First-principles data

intermetallic BaPd2Pt2Ag (No. 44) was studied in r2SCAN, where its volume equals 19.4 Å³ per atom.
Within LDA, intermetallic Nb2Pd (No. 69) ((100) biaxial strain, ε = +1%) is found to have a volume of 16.1 Å³ per atom.
RbNaMgO2 (rubidium sodium magnesium oxide) (No. 15) ((001) biaxial strain, ε = +3%) was studied in AM05, where its volume equals 17.0 Å³ per atom.
SrAuCuSi2 (strontium gold copper silicide) (No. 22) was studied in r2SCAN, where its volume equals 18.6 Å³ per atom.
RhCu3 (P-6m2) was studied in vdW-DF-C09, where its volume equals 12.2 Å³ per atom.
Within HSE06, intermetallic V3Cr (No. 123) is found to have a volume of 12.5 Å³ per atom.
MgRh2NiC (P4/mmm) (-0.8% biaxial strain in the (110) plane) was studied in HISS, where its volume equals 11.9 Å³ per atom.
In4GeS3 (No. 139) (+1% uniaxial strain parallel to [100]) was studied in HSE06, where its volume equals 22.2 Å³ per atom.
Rb2MgZn2Se4 (rubidium magnesium zinc selenide) (No. 12) was studied in r2SCAN, where its volume equals 26.6 Å³ per atom.
Li2TeI6 (No. 162) was studied in MACE-MPA-0+D3(BJ) (machine-learned potential), where its volume equals 34.7 Å³ per atom.
bcc Mo ((111) biaxial strain, ε = +0.8%) was studied in OFR2, where its volume equals 15.6 Å³ per atom. As measured, unstrained Mo (Im-3m) has a volume of 15.58 Å³/atom (diffraction).
Within PBEsol, Zr2SiGeO8 (No. 119) is found to have a volume of 11.3 Å³ per atom.
Al3Ga2P3As2 (No. 160) was studied in r2SCAN, where its volume equals 21.4 Å³ per atom.
BaCdSnO4 (barium cadmium tin oxide) (No. 26) was studied in PBEsol, where its volume equals 15.2 Å³ per atom.
Within r2SCAN, MgZn3Se3Te (Pmm2) is found to have a volume of 25.0 Å³ per atom.
Ti3Au (P4/mmm) was studied in LDA, where its volume equals 16.0 Å³ per atom. As measured, Ti3Au (Pm-3m) has a volume of 17.83 Å³/atom (diffraction).
Within PET-OMat-S (machine-learned potential), intermetallic Mg3La (No. 221) is found to have a volume of 28.1 Å³ per atom. Measurements on Mg3La (Fm-3m) find a volume of 26.16 Å³/atom (diffraction).
Within r2SCAN, intermetallic CrIr2 (No. 69) is found to have a volume of 13.3 Å³ per atom.
Within r²SCAN+SOC, intermetallic SrMgAgZn (No. 160) is found to have a volume of 26.0 Å³ per atom.
AgYSSe (No. 35) was studied in PET-OMat-S (machine-learned potential), where its volume equals 23.4 Å³ per atom.
Within r2SCAN, HgTe (P42/mnm) (+1.5% biaxial strain in the (001) plane) is found to have a volume of 38.2 Å³ per atom. Measurements on unstrained HgTe (F-43m) find a volume of 34.01 Å³/atom (diffraction).
Within PBEsol, ordered AlP0.5Sb0.5 (No. 160) is found to have a volume of 24.6 Å³ per atom.
Within PET-OMAD-S (machine-learned potential), BaCu2S2 (I41/amd) (-3% biaxial strain in the (001) plane) is found to have a volume of 23.1 Å³ per atom. Experimentally, unstrained BaCu2S2 (Pnma) has a volume of 19.67 Å³/atom (diffraction).
TaCs2OCl5 (No. 107) was studied in PBEsol, where its volume equals 29.3 Å³ per atom.